First-principles data

According to r²SCAN, Cs2GeI4 [I4/mmm] has a theoretical min. direct gap of 1.145 eV. At the HSE06 level, a Li3O4Ta(010) slab [C2/m, no. 12] (6.1 Å film) shows a theoretical min. direct gap of 6.178 eV. Measurements on bulk Li3O4Ta (alloy, Fm-3m) find a smallest direct gap of 4.95 eV (diffuse reflectance). According to HISS, a K2NaNbSe4(100) slab [I-42m, no. 121] (12.0 Å film) has a theoretical min. direct gap of 2.793 eV. According to r²SCAN+rVV10, Cl3IPdRb2 [Amm2, no. 38] has a theoretical min. direct gap of 1.203 eV. At the HISS level, an AuRb3Sn4(100) slab [Pmmn, no. 59] (10.6 Å film) shows a theoretical min. direct gap of 0.454 eV. At the HSE06 level, F5KRb4 [I4/m, no. 87] shows a theoretical min. direct gap of 7.625 eV. At the HSE06 level, a CdGeK2Se4(001) slab [I-42m, no. 121] (13.6 Å film) shows a theoretical min. direct gap of 0.637 eV. According to HSE06, a FeH6MgRb2(11-20) slab [P-3m1, no. 164] (6.0 Å film) has a theoretical min. direct gap of 2.267 eV. According to HSE06, a MoO2Rb2S2(001) slab [C2/c, no. 15] (4.2 Å film) has a theoretical min. direct gap of 3.596 eV. At the HSE06 level, a BiCa4ITe2(100) slab [I4/mmm, no. 139] (15.8 Å film) shows a theoretical min. direct gap of 1.809 eV. At the PBE0@PBE level, Ga2InSe2Te [Cm, no. 8] shows a theoretical min. direct gap of 1.726 eV. At the HISS+SOC level, a (11-20) film of BaCdOS (about 8 Å thick (on the ordered crystal's own axes), with Pb for the outermost Ba) shows a theoretical min. direct gap of 3.792 eV.